First-principles data

- Al3B5N8 in Cm, -1% uniaxial strain along [100]: GGA-PBEsol average volume per atom 7 Å^3/atom
- B2 NiAl in Pm-3m, -2.4% uniaxial strain along [001]: GGA-PBE average volume per atom 12 Å^3/atom [expt.: unstrained NiAl (Pm-3m): volume 11.96 Å³/atom (diffraction)]
- rhombohedral aluminium carbide in R-3m, rhombohedral, (0001) in-plane biaxial strain of +3%: PET-OMat-S+D3(BJ) (machine-learned potential) average volume per atom 12 Å^3/atom [expt.: unstrained Al4C3 (R-3m): volume 11.42 Å³/atom (diffraction)]
- YFeO3 (yttrium orthoferrite) in R-3c, rhombohedral: DFT-LDA average volume per atom 10 Å^3/atom [expt.: YFeO3 (Pnma): volume 11.19 Å³/atom (diffraction)]
- lanthanum bismuth aluminum oxide (LaBiAl2O6) in R32, rhombohedral, (0001) in-plane biaxial strain of +2%: GGA-PBEsol average volume per atom 11 Å^3/atom
- rock-salt indium(III) nitride in Fm-3m, cubic, (001) in-plane biaxial strain of +1.6%: GGA-PBEsol average volume per atom 13 Å^3/atom [expt.: unstrained InN (P63mc): volume 15.39 Å³/atom (diffraction)]
- ordered GaAs0.5Sb0.5 in P-4m2, tetragonal, at 0.5 GPa: PET-OMat-S (machine-learned potential) average volume per atom 27 Å^3/atom
- intermetallic Os4HgPb in P-6m2, hexagonal: GGA-PBEsol average volume per atom 17 Å^3/atom
- ordered K0.5Cs0.5Cl0.5I0.5 in P4/mmm, tetragonal, at 0.5 GPa: PBEsol+D3 average volume per atom 43 Å^3/atom
- Sr2AlNbO6 (strontium aluminum niobate) in P4/mmm, tetragonal: PET-OMat-S (machine-learned potential) average volume per atom 12 Å^3/atom
- C5 Si4 Ti1 in R3m, rhombohedral, at 6 GPa: SevenNet-l3i5+D3(BJ) (machine-learned potential) average volume per atom 10 Å^3/atom
- berthierite (FeSb2S4), -2.4% uniaxial strain parallel to [100]: PET-OMat-S (machine-learned potential) average volume per atom 20 Å^3/atom [expt.: unstrained FeSb2S4 (Pnma): volume 21.77 Å³/atom (diffraction)]
- W2Mo in Cmme, +3.6% biaxial strain in the (001) plane: r2SCAN meta-GGA average volume per atom 17 Å^3/atom
- ordered CoSn0.5Si0.5 in Imm2, orthorhombic, (100) in-plane biaxial strain of -3%: MACE-MPA-0 (machine-learned potential) average volume per atom 14 Å^3/atom
- wurtzite BeO in P63mc, +0.5% biaxial strain in the (0001) plane: GGA-PBE average volume per atom 7 Å^3/atom [expt.: unstrained BeO (P63mc): volume 6.90 Å³/atom (diffraction)]
- NbO in Pm-3m: MACE-MPA-0 (machine-learned potential) average volume per atom 13 Å^3/atom [expt.: volume 12.44 Å³/atom (diffraction)]
- AlSb in Pa-3: GGA-PBE average volume per atom 28 Å^3/atom [expt.: AlSb (F-43m): volume 28.86 Å³/atom (diffraction)]
- Co6 Ge5 Si1 Zr1 in P6mm, hexagonal, (0001) in-plane biaxial strain of -1.5%: LAK average volume per atom 13 Å^3/atom
- tantalum iron germanide (TaFeGe) in P-62m, hexagonal, moments aligned ferromagnetically: r2SCAN+rVV10 (remark: doubtful: it relaxed to a cell whose proportions differ from the given one's by over 8%) average volume per atom 14 Å^3/atom
- ZrSe2 (zirconium diselenide) in Fm-3m, cubic: GGA-PBEsol average volume per atom 23 Å^3/atom
- InGaNSb in Pmc21, +1% uniaxial strain along [001]: PET-OMAD-S (machine-learned potential) average volume per atom 21 Å^3/atom
- C1 N3 Ti8 in C222, orthorhombic, at 8 GPa: DFT-LDA average volume per atom 12 Å^3/atom
- Al2Ga3N3Sb2 in R3m: rev-vdW-DF2 average volume per atom 17 Å^3/atom
- As1 Bi4 Br1 O4 in C2/m, monoclinic, at 1 GPa: PET-MAD-S 1.6+D3(BJ) (machine-learned potential) average volume per atom 19 Å^3/atom
- intermetallic W4Ag3 in Fmm2, orthorhombic, -4.5% uniaxial strain parallel to [001]: EAM (force field) average volume per atom 16 Å^3/atom
- Br2 Cl1 Cs1 Pb1 in P4/mmm, tetragonal, (110) in-plane biaxial strain of -2%: DFT-LDA average volume per atom 36 Å^3/atom
- ordered GeS0.8Se0.2 in Immm, orthorhombic: GGA-PBE average volume per atom 21 Å^3/atom
- bronze-phase titania, (010) in-plane biaxial strain of +1.2%: Buckingham (force field) average volume per atom 12 Å^3/atom [expt.: unstrained TiO2 (P42/mnm): volume 10.39 Å³/atom (300 K, diffraction)]
- Al2 N1 P1 in P-4m2, tetragonal: GGA-PBE average volume per atom 15 Å^3/atom
- intermetallic TaRu3 in Pm-3m, cubic, +0.5% uniaxial strain parallel to [110]: LAK average volume per atom 15 Å^3/atom
- Pt2Bi2Te5 in P-3m1: DFT-LDA average volume per atom 27 Å^3/atom
- AgInS2 (AIS) in Pmm2, orthorhombic: PET-OMAD-S (machine-learned potential) average volume per atom 24 Å^3/atom [expt.: AgInS2 (R-3m): volume 19.76 Å³/atom (diffraction)]